Simulation summary

SiGe2N4 [#11] | r²SCAN | static dielectric constant: 8.7
Al4YN5 [#12], (100) slab, t_film = 17.4 Å | DFT-LDA (remark: doubtful: the gap is so narrow that the bands may be crossed or inverted) | calculated band gap E_g: 0.05 eV
Mg2AsI [#160], (11-20) slab, t_film = 4.4 Å | PET-OMAD-S (machine-learned potential) | surface energy γ: 0.30 J/m^2
Si4C3Ge [#215], Ga_Si, 1 in every 32 substituted | GGA-PBEsol | DOS within ~0.4 eV of E_F: 0.153 states/eV per atom
ordered AlP0.4As0.6 [#160], (11-20) slab, t_film = 8.0 Å | RPBE | calculated band gap E_g: 1.28 eV
HfSnGe2O8 [Cmm2], neutral H interstitial, 24-atom cell | r²SCAN | calculated largest spacing between adjacent energy levels near the Fermi level: 2.670 eV | calculated E_gap (HOMO-LUMO): 0.000 eV
Al2Se3 [Cc], (010) surface, 6.7 Å film | GGA-PBEsol | surface energy γ: 0.05 J/m^2
Ti2ZrN3 [#10] | GGA-PBE | V/N: 10.6 Å^3/atom
CuAg [#12], (001) slab, t_film = 17.2 Å | r²SCAN | surface energy γ: 1.17 J/m^2
Ga2In3P3As2 [#8], neutral V_In (next to 4 P), 30-atom supercell, referenced to the pure elements | GGA-PBE | formation energy: 3.78 eV
Ga2TeSe [P63mc], neutral Ga vacancy (next to 1 Ga and 3 Se), 72-atom cell, from the pure elements | PBE+D3(BJ) (remark: doubtful) | formation energy: 1.90 eV
rock-salt YSb | GGA-PBE | V/N: 29.8 Å^3/atom [observed: volume = 29.28 Å³/atom (diffraction)]
SnGeSSe3 [#156], Ta_Sn, (0001)-oriented, in-plane biaxial strain of -1.6%, 1 of 4 sites doped | GGA-PBE (remark: doubtful: it includes the strain energy of another functional's geometry) | substitution energy E_sub: -2.02 eV
Ge2Si [#156] | HSE | calculated largest spacing between adjacent energy levels near the Fermi level: 0.646 eV | calculated E_gap (HOMO-LUMO): 0.646 eV
WMoTe4, sheet | GGA-PBEsol | DOS within ~0.4 eV of E_F: 0.255 states/eV per atom
ordered CdS0.75Se0.25 [#156], neutral S_i, 32-atom supercell, referenced to the pure elements | MACE-MPA-0 (machine-learned potential) | formation energy: 1.37 eV
ordered InP0.8As0.2 [#119], (100) slab, t_film = 6.4 Å | DFT-LDA | conduction band minimum below the vacuum level: 4.74 eV
MoSi2-type Hf2Cu [I4/mmm] | GGA-PBE | DOS within ~0.4 eV of E_F: 0.519 states/eV per atom
ordered W0.25Mo0.75O3 [#38] | rev-vdW-DF2 | E_form: -2.10 eV per atom
ordered Cs0.5Rb0.5 [#221], (110) slab, t_film = 20.3 Å | GGA-PBE | calculated band gap E_g: 0.00 eV
Ta2Se [P4/nmm], (100) surface, 6.7 Å film | GGA-PBEsol | avg. NN distance r_NN: 2.622 angstrom | film thickness measured between the outermost atomic centers: 5.344 angstrom | minimum interatomic distance: 2.581 angstrom
Zn5Se4Te [R3m], (11-20) surface, 4.0 Å film | DFT-LDA | surface energy γ: 0.40 J/m^2
VHfS4 [#10] | PBE+D3(BJ) | V/N: 18.8 Å^3/atom
Ge3Si3N8 [R3] | HSE | calculated largest spacing between adjacent energy levels near the Fermi level: 4.661 eV | calculated E_gap (HOMO-LUMO): 4.661 eV
Pt2TiTe2Se4, sheet | r²SCAN (remark: doubtful) | conduction band minimum below the vacuum level: 4.37 eV
fcc Fe | PW91 | DOS within ~0.4 eV of E_F: 1.573 states/eV per atom | spin polarization P close to the Fermi level: 10.07 % | maximum atom-resolved spin moment: 0.960 μB [observed: ordered moment = 0.7 μB (γ, for Fe, neutron diffraction)]
full-Heusler AlFe2Nb, (110) slab, t_film = 6.3 Å | r²SCAN (remark: doubtful: it includes the strain energy of another functional's geometry) | surface energy γ: 3.01 J/m^2
PbZnSc2 [#123], (110) slab, t_film = 9.8 Å | GGA-PBEsol | avg. NN distance r_NN: 2.906 angstrom | film thickness measured between the outermost atomic centers: 8.197 angstrom | minimum interatomic distance: 2.811 angstrom
ordered Ta0.5Nb0.5P [#7] | GGA-PBEsol (remark: without LO-TO splitting) | ω_max(Γ): 418 cm^-1
GaAlSb2 [Cm], (010) surface, 11.0 Å film | GGA-PBEsol | work function: 4.32 eV
WTiN [#156], (11-20) slab, t_film = 4.5 Å | DFT-LDA | calculated band gap E_g: 0.00 eV
Li2Ca, (10-10) film, thickness ≈ 11 Å, Y substituted for the outermost Ca | r2SCAN+SOC | work function: 3.05 eV